tetragonal Ni2 Si3 Ti1 [I4/mmm] was studied in r2SCAN meta-GGA, where its density equals 5.195 g/cm³, its mean distance to the nearest neighbour equals 2.299 Å, its lattice constant a equals 3.712 Å, its lattice constant c equals 23.15 Å and its mean distance from the Ti site to its 16 nearest neighbours equals 2.900 Å. In experiments on CO2 (solid, Pa-3), the density is 1.53 g/cm³ (194 K). rhombohedral CO2 (carbon dioxide) [R-3m] was studied in HSE06+D3, where its density equals 1.577 g/cm³, its mean distance to the nearest neighbour equals 1.163 Å, its shortest distance from O to its first shell of neighbours equals 1.163 Å and its longest distance from O to its first shell of neighbours equals 1.163 Å. Within GGA-PBEsol, cubic Cd1 O6 Sr2 U1 [Fm-3m] is found to have a density of 6.734 g/cm³, a mean distance to the nearest neighbour of 2.257 Å, a lattice constant a of 8.496 Å and a mean distance from the Cd site to its 6 nearest neighbours of 2.195 Å. Within r2SCAN meta-GGA, tetragonal Au1 Cu1 Ta6 [P4/mmm] is found to have a density of 16.27 g/cm³, a mean distance to the nearest neighbour of 2.804 Å, a lattice constant a of 3.339 Å, a lattice constant c of 24.65 Å and a mean distance from the Cu site to its 14 nearest neighbours of 2.965 Å. Within HSE06 hybrid DFT, orthorhombic ordered Sc0.625Ga0.375N [Cmm2] is found to have a density of 5.314 g/cm³, a mean distance to the nearest neighbour of 2.169 Å, a lattice constant a of 6.228 Å, a lattice constant b of 8.860 Å and a lattice constant c of 6.184 Å. Within r2SCAN meta-GGA, monoclinic B2 Ba2 Mn1 O6 [C2/m] (ferromagnetic (110) planes stacked antiferromagnetically) is found to have a density of 5.216 g/cm³ and a mean distance to the nearest neighbour of 1.705 Å. Within r2SCAN meta-GGA, tetragonal Co2 Ni1 Ti1 [I-4m2] (remark: doubtful) is found to have a density of 7.963 g/cm³, a mean distance to the nearest neighbour of 2.535 Å, a lattice constant a of 3.643 Å, a lattice constant c of 7.053 Å and a mean distance from the Ti site to its 12 nearest neighbours of 2.549 Å. monoclinic Cd1 I2 O2 Sr2 [C2/m] was studied in GGA-PBEsol, where its density equals 5.391 g/cm³, its mean distance to the nearest neighbour equals 2.503 Å, its lattice constant a equals 12.32 Å, its lattice constant b equals 4.134 Å, its lattice constant c equals 8.275 Å and its β of the conventional cell equals 123.0 °. Within r2SCAN meta-GGA, Sn2GeTeSe3 [P1] (P1 order with 46% unlike pairs) is found to have a density of 5.734 g/cm³, a mean distance to the nearest neighbour of 2.715 Å, a lattice constant a of 7.957 Å, a lattice constant b of 7.995 Å and a lattice constant c of 8.089 Å. Within HSE06 hybrid DFT, rhombohedral Cl6 Pd1 Sr1 [R-3] is found to have a density of 3.188 g/cm³, a mean distance to the nearest neighbour of 2.395 Å, a lattice constant a of 6.420 Å, a lattice constant c of 17.81 Å and a mean distance from the Cl site to its first shell of neighbours of 2.312 Å. Measurements on BiAlO3 (R3c) find a density of 8.201 g/cm³ (perovskite, from unit-cell volume) and a = 5.375, c = 13.391 Å (powder). Within GGA-PBEsol, rhombohedral BiAlO3 is found to have a density of 8.573 g/cm³, a mean distance to the nearest neighbour of 1.974 Å, a lattice constant a of 5.363 Å, a lattice constant c of 13.25 Å and a mean distance from the Al site to its 6 nearest neighbours of 1.923 Å. Within GGA-PBEsol, rhombohedral Ba1 H4 Ti1 [R-3m] is found to have a density of 4.672 g/cm³, a mean distance to the nearest neighbour of 2.002 Å, a lattice constant a of 3.444 Å, a lattice constant c of 19.65 Å and a mean distance from the Ba site to its 8 nearest neighbours of 2.552 Å. Within r2SCAN meta-GGA, tetragonal Ba2 Cd1 Ga7 [P-4m2] is found to have a density of 6.312 g/cm³, a mean distance to the nearest neighbour of 2.821 Å, a lattice constant a of 4.593 Å, a lattice constant c of 10.92 Å and a mean distance from the Ga site to its first shell of neighbours of 2.688 Å. orthorhombic Be8 Hf1 Sc3 [Fmmm] was studied in r2SCAN meta-GGA, where its density equals 3.917 g/cm³, its mean distance to the nearest neighbour equals 2.376 Å, its lattice constant a equals 6.293 Å, its lattice constant b equals 7.747 Å, its lattice constant c equals 13.41 Å and its mean distance from the Sc site to its 12 nearest neighbours equals 2.745 Å. trigonal O6 Pb1 Sr1 Te1 [P312] was studied in r2SCAN meta-GGA, where its density equals 6.260 g/cm³, its mean distance to the nearest neighbour equals 2.033 Å, its lattice constant a equals 5.465 Å, its lattice constant c equals 5.317 Å and its mean distance from the Pb site to its 6 nearest neighbours equals 2.177 Å. trigonal Al1 C1 Nb1 Ti1 [P-3m1] (P-3m1 configuration, 17% heteroatomic pairs) was studied in r2SCAN meta-GGA, where its density equals 5.260 g/cm³, its mean distance to the nearest neighbour equals 2.323 Å, its lattice constant a equals 3.072 Å and its lattice constant c equals 27.78 Å.